First-principles data

| Compound | Symmetry | System | Theory | Result | experiment |
|---|---|---|---|---|---|
| FrAg2CuTe2 | C2/m, monoclinic | at the lattice parameters of FrAg2CuSe2 | GAM | Hill-averaged shear modulus GH 8.42 GPa; Young's modulus (Voigt–Reuss–Hill average) 22.34 GPa; νH 0.327; longitudinal wave velocity of the polycrystalline aggregate 2.395 km s⁻¹; S-wave velocity of the polycrystalline material 1.215 km s⁻¹ | - |
| ScTi2Mn3 | P4/mmm, tetragonal | - | SevenNet-l3i5 (machine-learned potential) | Hill-averaged shear modulus GH 16.80 GPa; Young's modulus (Voigt–Reuss–Hill average) 48.23 GPa; elastic stiffness constant C11 214.5 GPa; elastic stiffness constant C12 105.5 GPa; elastic stiffness constant C13 91.43 GPa; elastic stiffness constant C33 144.9 GPa | - |
| Mg3ZnHg2S4Se2 | P1 | - | PET-OMAD-S (machine-learned potential) | Hill-averaged shear modulus GH 17.08 GPa; Young's modulus (Voigt–Reuss–Hill average) 46.55 GPa; νH 0.362; longitudinal wave velocity of the polycrystalline aggregate 4.064 km s⁻¹; S-wave velocity of the polycrystalline material 1.887 km s⁻¹; ΘD (elastic) 219.9 K | - |
| Mg3Cd2ZnTe6 | P-4m2, tetragonal | - | PET-OMAD-S (machine-learned potential) | Hill-averaged shear modulus GH 12.92 GPa; Young's modulus (Voigt–Reuss–Hill average) 34.85 GPa; elastic stiffness constant C11 59.91 GPa; elastic stiffness constant C12 21.98 GPa; elastic stiffness constant C13 32.91 GPa; elastic stiffness constant C33 50.04 GPa | - |
| LuTi2Ir2 | I4/mmm | - | PET-OMat-S (machine-learned potential) | Hill-averaged shear modulus GH 36.37 GPa; Young's modulus (Voigt–Reuss–Hill average) 100.9 GPa; elastic stiffness constant C11 186.4 GPa; elastic stiffness constant C12 126.7 GPa; elastic stiffness constant C13 124.2 GPa; elastic stiffness constant C33 218.7 GPa | - |
| LuInO3 | R3c, rhombohedral | at the lattice parameters of LuBiO3 | hybrid DFT (HSE06) | Hill-averaged shear modulus GH 33.67 GPa; Young's modulus (Voigt–Reuss–Hill average) 83.34 GPa; elastic stiffness constant C11 115.5 GPa; elastic stiffness constant C12 48.41 GPa; elastic stiffness constant C13 6.33 GPa; elastic stiffness constant C33 126.0 GPa | - |
| EuI3O9 | P21/c, monoclinic | - | DFT (r2SCAN) | Hill-averaged shear modulus GH 24.71 GPa; Young's modulus (Voigt–Reuss–Hill average) 60.73 GPa; largest atomic spin magnetic moment 6.045 μB; νH 0.229; longitudinal wave velocity of the polycrystalline aggregate 3.511 km s⁻¹; S-wave velocity of the polycrystalline material 2.082 km s⁻¹ | - |
| Nb7Ru | I4/mmm | - | PET-OMat-S (machine-learned potential) | Hill-averaged shear modulus GH 38.89 GPa; Young's modulus (Voigt–Reuss–Hill average) 109.2 GPa; elastic stiffness constant C11 237.2 GPa; elastic stiffness constant C12 189.3 GPa; elastic stiffness constant C13 141.7 GPa; elastic stiffness constant C33 279.8 GPa | - |
| KPH | P1, triclinic | - | DFT (PBEsol) | Hill-averaged shear modulus GH 4.49 GPa; Young's modulus (Voigt–Reuss–Hill average) 11.82 GPa; νH 0.316; longitudinal wave velocity of the polycrystalline aggregate 3.185 km s⁻¹; S-wave velocity of the polycrystalline material 1.653 km s⁻¹ | - |
| MgCd3Zn2Se6 | Cm, monoclinic | - | PET-OMat-S (machine-learned potential) | Hill-averaged shear modulus GH 18.16 GPa; Young's modulus (Voigt–Reuss–Hill average) 48.28 GPa; νH 0.329; longitudinal wave velocity of the polycrystalline aggregate 3.813 km s⁻¹; S-wave velocity of the polycrystalline material 1.924 km s⁻¹; ΘD (elastic) 213.4 K | - |
| BaIn2SnO6 | R-3, rhombohedral | - | SevenNet-0 (machine-learned potential) | Hill-averaged shear modulus GH 34.61 GPa; Young's modulus (Voigt–Reuss–Hill average) 90.55 GPa; elastic stiffness constant C11 185.3 GPa; elastic stiffness constant C12 77.59 GPa; elastic stiffness constant C13 34.94 GPa; elastic stiffness constant C33 96.64 GPa | - |
| Na2SiN2 | C2/m | - | DFT (PBEsol) | Hill-averaged shear modulus GH 13.30 GPa; Young's modulus (Voigt–Reuss–Hill average) 36.03 GPa; νH 0.355; longitudinal wave velocity of the polycrystalline aggregate 5.178 km s⁻¹; S-wave velocity of the polycrystalline material 2.456 km s⁻¹; ΘD (elastic) 330.8 K | - |
| Ni2Ag2Cu3Al3 | Cm | - | EAM (force field) | Hill-averaged shear modulus GH 20.72 GPa; Young's modulus (Voigt–Reuss–Hill average) 58.09 GPa; νH 0.402; longitudinal wave velocity of the polycrystalline aggregate 4.361 km s⁻¹; S-wave velocity of the polycrystalline material 1.765 km s⁻¹; ΘD (elastic) 240.8 K | - |
| SiTe | Cmc21, orthorhombic | optimized starting from the Cmc2_1 phase | vdW-DF | Hill-averaged shear modulus GH 16.52 GPa; Young's modulus (Voigt–Reuss–Hill average) 41.94 GPa; νH 0.269 | - |
| Mn2Pd4InP | R-3m, rhombohedral | - | MACE-MPA-0 (machine-learned potential) | Hill-averaged shear modulus GH 15.73 GPa; Young's modulus (Voigt–Reuss–Hill average) 45.41 GPa; elastic stiffness constant C11 175.7 GPa; elastic stiffness constant C12 127.3 GPa; elastic stiffness constant C13 90.90 GPa; elastic stiffness constant C33 232.7 GPa | - |
| La2RhIn4Ge2 | I4/mmm | - | MACE-MPA-0 (machine-learned potential) | Hill-averaged shear modulus GH 33.18 GPa; Young's modulus (Voigt–Reuss–Hill average) 84.61 GPa; elastic stiffness constant C11 106.6 GPa; elastic stiffness constant C12 40.05 GPa; elastic stiffness constant C13 39.84 GPa; elastic stiffness constant C33 111.7 GPa | - |
| SiGe7 | P-4m2 | - | DFT (PBEsol) | Hill-averaged shear modulus GH 50.43 GPa; Young's modulus (Voigt–Reuss–Hill average) 122.7 GPa; elastic stiffness constant C11 146.5 GPa; elastic stiffness constant C12 22.73 GPa; elastic stiffness constant C13 47.22 GPa | - |
| TiPtSi | Pnma, orthorhombic | - | DFT (PBEsol) | Hill-averaged shear modulus GH 105.0 GPa; Young's modulus (Voigt–Reuss–Hill average) 269.2 GPa; νH 0.282; longitudinal wave velocity of the polycrystalline aggregate 5.791 km s⁻¹; S-wave velocity of the polycrystalline material 3.190 km s⁻¹; ΘD (elastic) 433.6 K | - |
| rock-salt ZnTe | Fm-3m, cubic | - | MACE-MPA-0 (machine-learned potential) | Hill-averaged shear modulus GH 22.20 GPa; Young's modulus (Voigt–Reuss–Hill average) 57.59 GPa; elastic stiffness constant C11 80.15 GPa; elastic stiffness constant C12 30.82 GPa; elastic stiffness constant C44 20.69 GPa; νH 0.297 | ZnTe (F-43m): shear modulus 23.5 GPa, Poisson's ratio 0.3 (isotropic average of measured elastic constants); ZnTe (zincblende, F-43m): Young's modulus 64 GPa (isotropic polycrystal average) |
| TaTiPt10 | C2/m, monoclinic | - | SevenNet-l3i5 (machine-learned potential) | Hill-averaged shear modulus GH 60.70 GPa; Young's modulus (Voigt–Reuss–Hill average) 167.8 GPa; νH 0.382; longitudinal wave velocity of the polycrystalline aggregate 4.069 km s⁻¹; S-wave velocity of the polycrystalline material 1.778 km s⁻¹; ΘD (elastic) 238.7 K | - |
| ordered Cs2Rb0.5K0.5As | P-6m2, hexagonal | - | PET-MAD-S 1.6 (machine-learned potential) | Hill-averaged shear modulus GH 5.77 GPa; Young's modulus (Voigt–Reuss–Hill average) 14.91 GPa; elastic stiffness constant C11 19.37 GPa; elastic stiffness constant C12 10.40 GPa; elastic stiffness constant C13 6.11 GPa; elastic stiffness constant C33 24.07 GPa | - |
| Hf2Co3Ni4 | C2/m, monoclinic | - | SevenNet-l3i5 (machine-learned potential) | Hill-averaged shear modulus GH 66.90 GPa; Young's modulus (Voigt–Reuss–Hill average) 179.1 GPa; νH 0.338; longitudinal wave velocity of the polycrystalline aggregate 4.969 km s⁻¹; S-wave velocity of the polycrystalline material 2.456 km s⁻¹; ΘD (elastic) 351.0 K | - |
| BeMnSe2 | I-42d, tetragonal | - | SevenNet-0 (machine-learned potential) | Hill-averaged shear modulus GH 23.54 GPa; Young's modulus (Voigt–Reuss–Hill average) 62.11 GPa; νH 0.319; longitudinal wave velocity of the polycrystalline aggregate 4.477 km s⁻¹; S-wave velocity of the polycrystalline material 2.308 km s⁻¹; ΘD (elastic) 279.6 K | - |
| Pb2AlTaO6 | Fm-3m, cubic | - | SevenNet-0+D3(BJ) (machine-learned potential) | Hill-averaged shear modulus GH 86.45 GPa; Young's modulus (Voigt–Reuss–Hill average) 224.5 GPa; elastic stiffness constant C11 279.7 GPa; elastic stiffness constant C12 138.7 GPa; elastic stiffness constant C44 99.04 GPa; νH 0.298 | - |
| Cu8Pb | I4/mmm, tetragonal | - | SevenNet-0 (machine-learned potential) | Hill-averaged shear modulus GH 17.95 GPa; Young's modulus (Voigt–Reuss–Hill average) 50.91 GPa; elastic stiffness constant C11 116.0 GPa; elastic stiffness constant C12 103.0 GPa; elastic stiffness constant C13 90.22 GPa; elastic stiffness constant C33 132.9 GPa | - |
| MoZrW2C4 | P2/m | - | PET-OMAD-S (machine-learned potential) | Hill-averaged shear modulus GH 148.8 GPa; Young's modulus (Voigt–Reuss–Hill average) 385.1 GPa; νH 0.294; longitudinal wave velocity of the polycrystalline aggregate 6.618 km s⁻¹; S-wave velocity of the polycrystalline material 3.571 km s⁻¹; ΘD (elastic) 538.1 K | - |
| TiNi6Zn | P-6m2 | - | SevenNet-l3i5 (machine-learned potential) | Hill-averaged shear modulus GH 61.05 GPa; Young's modulus (Voigt–Reuss–Hill average) 165.8 GPa; elastic stiffness constant C11 293.4 GPa; elastic stiffness constant C12 167.6 GPa; elastic stiffness constant C13 131.4 GPa; elastic stiffness constant C33 298.1 GPa | - |
| KInSe | P21/m | on the lattice of KInPo | PET-MAD-S 1.6 (machine-learned potential) | Hill-averaged shear modulus GH 5.69 GPa; Young's modulus (Voigt–Reuss–Hill average) 11.51 GPa; νH 0.012; longitudinal wave velocity of the polycrystalline aggregate 1.861 km s⁻¹; S-wave velocity of the polycrystalline material 1.308 km s⁻¹; ΘD (elastic) 124.9 K | - |
| Pb3MoO6 | C2/m, monoclinic | - | PET-OMAD-S (machine-learned potential) | Hill-averaged shear modulus GH 21.94 GPa; Young's modulus (Voigt–Reuss–Hill average) 60.51 GPa; νH 0.379; longitudinal wave velocity of the polycrystalline aggregate 3.550 km s⁻¹; S-wave velocity of the polycrystalline material 1.568 km s⁻¹; ΘD (elastic) 213.0 K | - |
| NaLaSn2O6 | P4/mmm | - | MACE-MPA-0 (machine-learned potential) | Hill-averaged shear modulus GH 75.06 GPa; Young's modulus (Voigt–Reuss–Hill average) 193.6 GPa; elastic stiffness constant C11 280.2 GPa; elastic stiffness constant C12 75.97 GPa; elastic stiffness constant C13 99.44 GPa; elastic stiffness constant C33 270.2 GPa | - |
| TiMo3W2PtCu | Pm, monoclinic | - | EAM (force field) | Hill-averaged shear modulus GH 94.31 GPa; Young's modulus (Voigt–Reuss–Hill average) 250.1 GPa; νH 0.326; longitudinal wave velocity of the polycrystalline aggregate 5.410 km s⁻¹; S-wave velocity of the polycrystalline material 2.749 km s⁻¹; ΘD (elastic) 364.0 K | - |
| MnAu9Pt2 | P4/mmm | - | PET-OMat-S (machine-learned potential) | Hill-averaged shear modulus GH 21.83 GPa; Young's modulus (Voigt–Reuss–Hill average) 62.41 GPa; elastic stiffness constant C11 162.1 GPa; elastic stiffness constant C12 139.0 GPa; elastic stiffness constant C13 138.8 GPa; elastic stiffness constant C33 163.5 GPa | - |